Task: estimate the DFT-r2SCAN result for Zr3NbC4 (space group R-3m) (-2% biaxial strain in the (0001) plane).
Answer: atomic volume 12.2 Å^3/atom

Task: estimate the r²SCAN+D3(BJ) result for ZrBr3 (space group P63/mcm).
Answer: atomic volume 30.8 Å^3/atom

Task: estimate the DFT-PBEsol result for CrNiTe2 (space group P-3m1).
Answer: atomic volume 18.9 Å^3/atom

Q: What does DFT-PBEsol give for Ga2NP (space group Cm)?
A: The atomic volume is 15.4 Å^3/atom.

Task: estimate the rVV10 result for NbMo2WSe8 (space group Pmm2) (+0.75% biaxial strain in the (010) plane).
Answer: atomic volume 21.9 Å^3/atom

Q: What does PBE+U give for MgNi3V4O12 (space group C2/m)?
A: The atomic volume is 10.1 Å^3/atom.

Q: What does DFT-r2SCAN give for NiRu (space group P4/mmm)?
A: The atomic volume is 12.0 Å^3/atom.

Q: What does DFT-PBEsol give for cubic AlF3 (-3% biaxial strain in the (001) plane)?
A: The atomic volume is 11.3 Å^3/atom.
Measurements on unstrained AlF3 (R-3c) find a volume of 10.92 Å³/atom (diffraction).

Q: What does PET-OMat-S (machine-learned potential) give for LiDyPd4 (space group F-43m) (-2.25% biaxial strain in the (001) plane)?
A: The atomic volume is 17.6 Å^3/atom.

Q: What does SevenNet-l3i5 (machine-learned potential) give for CoFe2O4 (space group Fd-3m) (at 5 GPa)?
A: The atomic volume is 10.3 Å^3/atom.

Task: estimate the DFT-PBE result for HfTi4N5 (space group R-3m) (+0.75% uniaxial strain along [11-20]).
Answer: atomic volume 10.1 Å^3/atom

Q: What does DFT-PBEsol give for BaSrZn2O2S2 (space group Amm2) (-0.75% biaxial strain in the (001) plane)?
A: The atomic volume is 17.8 Å^3/atom.

Task: estimate the SevenNet-l3i5+D3(BJ) (machine-learned potential) result for ScInN2 (space group C2/m) (-0.8% uniaxial strain along [001]).
Answer: atomic volume 12.0 Å^3/atom

Q: What does GFN1-xTB (tight binding) give for Cu?
A: The atomic volume is 14.0 Å^3/atom.
In the lab, it shows a volume of 11.79 Å³/atom (293 K, diffraction).

Q: What does PET-OMat-S (machine-learned potential) give for IrPd3 (space group P-6m2) (at 2 GPa)?
A: The atomic volume is 14.9 Å^3/atom.

Task: estimate the DFT-r2SCAN result for ScGaBN3 (space group P-3m1).
Answer: atomic volume 10.8 Å^3/atom

Task: estimate the DFT-PBE result for YAl2Si2 (space group P-3m1) (at 6 GPa).
Answer: atomic volume 18.8 Å^3/atom
As measured, YAl2Si2 (P-3m1) at ambient pressure has a volume of 20.06 Å³/atom (diffraction).

Q: What does DFT-PBE give for AgLi3Se2 (space group R-3m)?
A: The atomic volume is 18.2 Å^3/atom.

Task: estimate the PBE+D3(BJ) result for CdZnSe2 (space group P3m1) (+1% uniaxial strain along [0001]).
Answer: atomic volume 25.9 Å^3/atom

Q: What does DFT-PBE give for Cd4P6ICl (space group C2)?
A: The atomic volume is 24.1 Å^3/atom.

Q: What does SevenNet-l3i5 (machine-learned potential) give for ZnSO4 (space group F-43m) (at 3 GPa)?
A: The atomic volume is 19.4 Å^3/atom.
In the lab, ZnSO4 (Pnma) at ambient pressure shows a volume of 11.48 Å³/atom (diffraction).

Task: estimate the MACE-MPA-0 (machine-learned potential) result for Zn2SeTe (space group P3m1).
Answer: atomic volume 26.7 Å^3/atom

Task: estimate the PET-MAD-S 1.6 (machine-learned potential) result for K2PtC2 (space group P-3m1).
Answer: atomic volume 23.5 Å^3/atom

Task: estimate the Buckingham (force field) result for TiO2-II (space group Pbcn).
Answer: atomic volume 10.0 Å^3/atom
When TiO2 (P42/mnm) is measured, the volume is 10.39 Å³/atom (diffraction).